First-principles data

crystal & space group & case & functional & remark & volume [Å³/atom] & measured \\
\hline
vanadium copper arsenide (VCuAs) & P4/nmm, No. 129 & - & GGA-PBEsol & - & 14 & - \\
calcium titanium platinum germanide (CaTiPt2Ge) & I-4m2, No. 119 & - & optB88-vdW & - & 19 & - \\
magnesium gold nitride (Mg2AuN) & R-3m, No. 166 & - & PET-OMat-S (machine-learned potential) & - & 15 & - \\
Ni-Au-Sn compound NiAuSn2 & P-3m1, No. 164 & - & r2SCAN+rVV10 & - & 19 & - \\
SiC & P3m1, No. 156 & +1.5% strain applied along the [11-20] axis & GGA-PBEsol & - & 10 & unstrained SiC (R3m): volume 10.36 Å³/atom (diffraction) \\
La4Lu3ScO12 & P-1 & - & PET-OMAD-S+D3(BJ) (machine-learned potential) & - & 14 & - \\
La-Hf-Ir compound LaHfIr2 & P4/mmm, No. 123 & - & PET-OMat-S (machine-learned potential) & - & 20 & - \\
yttrium indium oxide (YInO3) & Pnma, No. 62 & - & r²SCAN & - & 13 & YInO3 (P63cm): volume 13.86 Å³/atom (diffraction) \\
Sc-Co-Zn compound Sc3Co2Zn & P4/mmm, No. 123 & - & HISS & doubtful & 17 & - \\
SnAs4Se7 & P-3m1, No. 164 & - & rVV10 & - & 25 & - \\
BiInO2S & P4mm & - & r2SCAN+D3(BJ) & - & 18 & - \\
Sr-Au-Zn compound SrAu2Zn2 & I4/mmm, No. 139 & - & WC & - & 21 & - \\
rubidium sodium zinc fluoride (Rb2NaZnF6) & Fm-3m, No. 225 & - & GGA-PBEsol & - & 15 & - \\
Fe-Co-Mn compound Fe3CoMn2 & P4/mmm, No. 123 & at 10 GPa & LDA & doubtful & 9 & - \\
GeSe2 & P3121, No. 152 & - & WC & - & 27 & - \\
zinc oxide (ZnO) & P63mc, No. 186 & - & HSE & - & 12 & - \\